- CeS (Fm-3m): BLYP spin moment of Ce 0.86 μB; vs expt.: ordered moment = 0.57 μB (cubic, for Ce, 4.2 K)
- α-gallium trifluoride: LAK theoretical band gap 6.16 eV; vs expt.: band gap = 9.8 eV
- tetragonal sodium thiophosphate (P-421c): r2SCAN0 highest phonon at Γ with LO-TO splitting 590 cm⁻¹
- KY(TeO3)2 (Pnma): r2SCAN0 theoretical band gap 5.27 eV
- scheelite-type calcium molybdate: optB88-vdW (remark: without LO-TO splitting) highest zone-center phonon frequency 862 cm-1; vs expt.: highest zone-centre phonon = 879 cm⁻¹ (spontaneous Raman)
- K3SbS4 (Cmc21): PBE0 (remark: without LO-TO splitting) highest zone-center phonon frequency 391 cm-1; vs expt.: highest zone-centre phonon = 390 cm⁻¹ (powder, Raman)
- C14 HfMn2: revPBE (remark: in its own antiferromagnetic order) net magnetic moment 0.00 μB/atom
- LiBH4 (Pnma): rev-vdW-DF2 lattice constant a 7.068 Å, lattice constant b 4.362 Å, lattice constant c 6.576 Å
- C (Fd-3m): optB88-vdW lattice constant a 3.573 Å; vs expt.: a = 3.567 Å (diamond, natural diamond)
- wurtzite BeO (P63mc): vdW-DF3-opt2 volume 6.9 Å³/atom; vs expt.: volume = 6.90 Å³/atom (diffraction)
- chalcopyrite cadmium germanium phosphide: MS2 volume 22.2 Å³/atom; vs expt.: volume = 22.15 Å³/atom (diffraction)
- PrFe4P12 (Im-3): PBE+D3 (remark: 4f moments left out) net magnetic moment 0.00 μB/atom
- witherite (barium carbonate): HSE06 lattice constant a 6.510 Å, lattice constant b 5.315 Å, lattice constant c 8.921 Å; vs expt.: a = 6.428, b = 5.313, c = 8.896 Å (diffraction, on the paper's own axes)
- SmScO3 (Pnma): PBE0 (remark: of the electrons alone, at long wavelengths) refractive index 2.04, birefringence 0.0502; vs expt.: SmScO3 (Pnma): refractive index = 2.07 (film, ellipsometry at 400 nm)
- CsGdHgSe3 (Cmcm): r²SCAN lattice constant a 4.312 Å, lattice constant b 16.141 Å, lattice constant c 11.199 Å; vs expt.: a = 4.238, b = 15.73, c = 11.011 Å (153 K, diffraction, on the paper's own axes)
- chromium trifluoride (R-3c): SCAN formation energy -3.18 eV/atom; vs expt.: formation enthalpy = -1147 kJ/mol (298.15 K, critical assessment of measured equilibria)
- Nb3Au (Pm-3n): PBE+D3 volume 17.3 Å³/atom; vs expt.: volume = 17.56 Å³/atom (diffraction)
- rutile MgF2 (P42/mnm): r2SCAN, at 300 K with vibrations volume 11.0 Å³/atom; vs expt.: volume = 10.73 Å³/atom (diffraction)
- rhombohedral bismuth iodide: AM05 (remark: it relaxed far from the starting structure) formation energy -0.47 eV/atom; vs expt.: formation enthalpy = -151 kJ/mol (298 K)
- MgAl2O4 spinel (Fd-3m): B3LYP theoretical least direct gap 7.55 eV
- lithium tungsten oxide-I: r²SCAN volume 13.5 Å³/atom; vs expt.: volume = 13.61 Å³/atom (diffraction)
- Th3P4-type La3Se4: SCAN volume 26.9 Å³/atom; vs expt.: volume = 26.56 Å³/atom (diffraction)
- rutile ferrous fluoride (P42/mnm): vdW-DF2 elastic constant C33 148 GPa, elastic constant C44 31.3 GPa, elastic constant C66 67.7 GPa; vs expt.: C33 = 184 GPa (1.5 K)
- A15 Ti3Au: HSE06 (remark: in a magnetic state that probably isn't this functional's lowest, since another run in it finds one of lower formation energy) lattice constant a 5.077 Å; vs expt.: a = 5.096 Å (A15, X-ray diffraction)
- TbPO4 (I41/amd): vdW-DF3-opt2 formation energy -3.21 eV/atom; vs expt.: formation enthalpy = -1969 kJ/mol (powder, 298.15 K, oxide-melt solution calorimetry)
- strontium lithium nitridoaluminate (P-1), on the r2SCAN structure: PBE0 theoretical band gap 4.82 eV; vs expt.: optical gap = 4.7 eV
- α-cadmium(II) sulfate (Pmn21): B3LYP lattice constant a 6.543 Å, lattice constant b 4.869 Å, lattice constant c 4.900 Å; vs expt.: a = 6.558, b = 4.698, c = 4.719 Å (diffraction, on the paper's own axes)
- rock-salt MnO (Fm-3m): BLYP (remark: in its own antiferromagnetic order) net magnetic moment 0.00 μB/atom
- CuAl2-type dimanganese boride: B3LYP lattice constant a 5.375 Å, lattice constant c 4.733 Å; vs expt.: a = 5.148, c = 4.208 Å (CuAl2 type, X-ray diffraction)
- wurtzite magnesium telluride (P63mc): r2SCAN+rVV10, corrected for spin-orbit coupling formation energy -1.02 eV/atom; vs expt.: formation enthalpy = -209.2 kJ/mol (wurtzite, 298 K)
- potassium triniobate (Cmcm): HSEsol (remark: the highest of several in any direction) LO phonon at Γ 1041 cm⁻¹
- cubic perovskite thallium manganese chloride: revPBE isotropic shear modulus 13.7 GPa, isotropic Young's modulus 35.3 GPa, isotropic Poisson's ratio 0.293, elastic constant C11 45.0 GPa, elastic constant C12 20.2 GPa, elastic constant C13 20.2 GPa